DFT results

- FeSeS in P21/c, neutral Se-on-S antisite, 24-atom cell: DFT-PBEsol calculated largest eigenvalue gap in the neighborhood of the Fermi level 0.565 eV, calculated HOMO-LUMO energy gap ΔE$_{HL}$ 0.565 eV
- Cd$_2$SnZn$_2$Te$_5$ in Cm: DFT-HSE06 calculated largest eigenvalue gap in the neighborhood of the Fermi level 1.458 eV, calculated HOMO-LUMO energy gap ΔE$_{HL}$ 1.458 eV
- In$_4$TeS$_3$ in Pm, neutral missing Te atom, 32-atom cell: HISS calculated largest eigenvalue gap in the neighborhood of the Fermi level 1.924 eV, calculated HOMO-LUMO energy gap ΔE$_{HL}$ 1.924 eV
- Ga$_7$Te$_{10}$ in R32, Li substituting for Ga (site 2 of 3), 1 in 14: DFT-HSE06 calculated largest eigenvalue gap in the neighborhood of the Fermi level 1.650 eV, calculated HOMO-LUMO energy gap ΔE$_{HL}$ 1.650 eV
- LiBeAs in P6$_3$mc, neutral missing Be atom, 72-atom cell: DFT-PBEsol calculated largest eigenvalue gap in the neighborhood of the Fermi level 1.243 eV, calculated HOMO-LUMO energy gap ΔE$_{HL}$ 0.000 eV
- Cs$_3$MnF$_7$ in P4/mbm, K substituting for Cs (10-fold site), 1 in 12: PBE0 calculated largest eigenvalue gap in the neighborhood of the Fermi level 5.020 eV, calculated HOMO-LUMO energy gap ΔE$_{HL}$ 5.020 eV, total spin magnetic moment of the cell 12 μ_B, largest single-site spin moment (m$_{max}$) 2.657 μ_B
- Zn$_4$Se$_3$Te in Pmm2: rVV10 calculated largest eigenvalue gap in the neighborhood of the Fermi level 0.892 eV, calculated HOMO-LUMO energy gap ΔE$_{HL}$ 0.892 eV
- La2SnO5 in Pbam, H substituting for O (next to 4 La), 1 in 20: DFT-HSE06 calculated largest eigenvalue gap in the neighborhood of the Fermi level 3.768 eV, calculated HOMO-LUMO energy gap ΔE$_{HL}$ 0.000 eV
- Ba$_2$SrO$_3$ in Fddd, S substituting for O (site 1 of 2), 1 in 12: HISS calculated largest eigenvalue gap in the neighborhood of the Fermi level 4.355 eV, calculated HOMO-LUMO energy gap ΔE$_{HL}$ 4.355 eV
- AlBNP in R3m, neutral O in an interstitial position, 64-atom cell: HSE06+D3(BJ) calculated largest eigenvalue gap in the neighborhood of the Fermi level 1.494 eV, calculated HOMO-LUMO energy gap ΔE$_{HL}$ 1.494 eV
- Th3P4-type Zr$_3$N$_4$, Cu substituting for Zr, 16.7% Cu: DFT-HSE06 calculated largest eigenvalue gap in the neighborhood of the Fermi level 0.884 eV, calculated HOMO-LUMO energy gap ΔE$_{HL}$ 0.000 eV [experimental value: undoped Zr3N4 (cubic Th3P4 type, I-43d): band gap = 1.6 eV (direct; spectroscopy combined with theory, soft X-ray spectroscopy)]
- Cd$_5$SSe$_4$ in I$\bar{4}$, neutral Se self-interstitial, 30-atom cell: DFT-r2SCAN calculated largest eigenvalue gap in the neighborhood of the Fermi level 0.868 eV, calculated HOMO-LUMO energy gap ΔE$_{HL}$ 0.868 eV
- YScCu$_2$O$_4$ in P$\bar{3}$m1: DFT-r2SCAN calculated largest eigenvalue gap in the neighborhood of the Fermi level 2.673 eV, calculated HOMO-LUMO energy gap ΔE$_{HL}$ 2.673 eV
- MoSSe in Pmma: DD-PBE0 calculated largest eigenvalue gap in the neighborhood of the Fermi level 1.152 eV, calculated HOMO-LUMO energy gap ΔE$_{HL}$ 1.152 eV [experimental value: MoSSe (Janus 1H monolayer, P3m1): optical gap = 1.75 eV (monolayer, 77 K, photoluminescence)]
- V$_2$CdCl$_6$ in C2/m, Nb substituting for vanadium, 1 in 6: rVV10 (remark: not the ground state; doubtful: the cells may be in different spin or electronic states, so their differences needn't come from the stated change) calculated largest eigenvalue gap in the neighborhood of the Fermi level 0.821 eV, calculated HOMO-LUMO energy gap ΔE$_{HL}$ 0.821 eV
- Mg2CdZn2S5 in I-4m2, As substituting for S (next to 2 Cd and 2 Mg), 1 in 25: HISS (remark: doubtful) calculated largest eigenvalue gap in the neighborhood of the Fermi level 1.728 eV